Simulation summary

Task: estimate the r2SCAN+D3(BJ) result for PtNb2S6 [P-1, no. 2] (Cm ordered phase).
Answer: DOS within ~0.4 eV of EF 0.415 states/eV per atom and E − E(C2/m ordering) -0.001 meV per atom

Task: estimate the r²SCAN result for Sn4Zn4Se7Te [P3m1, no. 156] (in the unit cell of Hg4Zn4Se7Te).
Answer: DOS within ~0.4 eV of EF 0.128 states/eV per atom

Task: estimate the HSE result for TaWNb2Si4As4 [I4mm, no. 107] (in the unit cell of TaWNb2Si4P4).
Answer: DOS within ~0.4 eV of EF 0.195 states/eV per atom

Task: estimate the LDA (VWN) result for Cr2ZrTiN4 [C2/m, no. 12] (moments aligned ↑↑↓).
Answer: DOS within ~0.4 eV of EF 0.626 states/eV per atom, degree of spin polarisation around EF -2.24 %, maximum local spin moment 1.898 Bohr magnetons and energy relative to the ferromagnetically initialized state 126.5 meV per Cr atom

Q: What does GGA-PBEsol give for Ag2CuSnTe4 [Ama2, no. 40]?
A: The DOS within ~0.4 eV of EF is 0.433 states/eV per atom and the E − E(I-42m ordering) is -1.053 meV per atom.

Q: What does r²SCAN give for NiGe4 [P3121, no. 152] (biaxial ε∥ = -1%, (0001) plane)?
A: The DOS within ~0.4 eV of EF is 0.368 states/eV per atom, the strain energy is 2.177 meV per atom and the average of the two in-plane principal stresses (tension taken as positive) is -1.847 GPa.

Q: What does r²SCAN give for TiAlB4 [P6/mmm, no. 191] (biaxial ε∥ = -1.5%, (11-20) plane)?
A: The DOS within ~0.4 eV of EF is 0.183 states/eV per atom, the strain energy is 7.301 meV per atom and the average of the two in-plane principal stresses (tension taken as positive) is -9.258 GPa.

Task: estimate the LDA result for FeCuSi [Cmcm].
Answer: DOS within ~0.4 eV of EF 0.611 states/eV per atom and maximum local spin moment 1.255 Bohr magnetons

Task: estimate the r²SCAN result for Sc3Ag2Cu [P-3m1, no. 164].
Answer: DOS within ~0.4 eV of EF 0.789 states/eV per atom, polycrystalline shear modulus in the Voigt-Reuss-Hill approximation 34.55 GPa, Hill-averaged Young's modulus 91.99 GPa, elastic stiffness constant C11 143.2 GPa, elastic stiffness constant C12 69.97 GPa and elastic stiffness constant C13 59.51 GPa

Q: What does r²SCAN give for VCo3 [P63/mmc] (-1.5% biaxial strain in the (0001) plane) (remark: doubtful: the average over energy may be far from the value at the Fermi level itself, and can even change the other way)?
A: The DOS within ~0.4 eV of EF is 0.792 states/eV per atom.

Task: estimate the mBEEF result for Sr2LaFe3O9 [P-3m1, no. 164].
Answer: DOS within ~0.4 eV of EF 0.229 states/eV per atom, degree of spin polarisation around EF -13.29 % and maximum local spin moment 3.498 Bohr magnetons
In the lab, Sr2LaFe3O9 (P-3c1) shows an ordered moment of 2.53 μB (for Fe, 5 K, neutron powder diffraction).

Q: What does r²SCAN give for BaCu3O4 [Pm-3n, no. 223]?
A: The DOS within ~0.4 eV of EF is 0.515 states/eV per atom.

Task: estimate the optPBE-vdW result for MnPb2 [I4/mcm, no. 140] (remark: not the ground state).
Answer: DOS within ~0.4 eV of EF 0.771 states/eV per atom, degree of spin polarisation around EF -25.65 % and maximum local spin moment 3.123 Bohr magnetons

Task: estimate the HSE result for Ti2Nb2WRu3 [I4mm, no. 107].
Answer: DOS within ~0.4 eV of EF 0.331 states/eV per atom

Q: What does LDA give for Y6PbGe3Si4 [P1, no. 1] (biaxial ε∥ = -4.5%, (001) plane)?
A: The DOS within ~0.4 eV of EF is 0.425 states/eV per atom.

Q: What does r²SCAN give for Zr2NbReS8 [Imm2, no. 44] ([001] axis strained uniaxially by +1.5%)?
A: The DOS within ~0.4 eV of EF is 0.274 states/eV per atom.

Q: What does rev-vdW-DF2 give for CrTe3Se8 [P-3m1, no. 164]?
A: The DOS within ~0.4 eV of EF is 0.372 states/eV per atom, the degree of spin polarisation around EF is 49.16 % and the maximum local spin moment is 2.511 Bohr magnetons.

Task: estimate the LDA result for Mg4Pd3Cu [Pmmm, no. 47].
Answer: DOS within ~0.4 eV of EF 0.350 states/eV per atom

Q: What does GGA-PBEsol give for In5GaN5As [Cm, no. 8] (biaxial ε∥ = +1%, (001) plane)?
A: The DOS within ~0.4 eV of EF is 0.075 states/eV per atom, the strain energy is 1.802 meV per atom and the average of the two in-plane principal stresses (tension taken as positive) is 1.800 GPa.

Task: estimate the r²SCAN result for Ti3O [R32, no. 155] (external pressure of 6 GPa).
Answer: DOS within ~0.4 eV of EF 0.649 states/eV per atom

Task: estimate the GGA-PBEsol result for MnCo5Al6 [Cmmm, no. 65].
Answer: DOS within ~0.4 eV of EF 0.581 states/eV per atom, degree of spin polarisation around EF -39.55 % and maximum local spin moment 1.362 Bohr magnetons

Q: What does r2SCAN+rVV10 give for Hf4Ni4BiSb3 [P21/m]?
A: The DOS within ~0.4 eV of EF is 0.554 states/eV per atom and the E − E(Fmm2 ordering) is -0.537 meV per atom.

Q: What does LDA give for Ca2NbO3 [C2/m] (remark: doubtful: a missing or small moment may come from starting with too little spin, or none)?
A: The DOS within ~0.4 eV of EF is 0.414 states/eV per atom.

Q: What does r²SCAN give for Sc4InY2P7 [R-3m, no. 166] (external pressure of 4.5 GPa)?
A: The DOS within ~0.4 eV of EF is 0.129 states/eV per atom.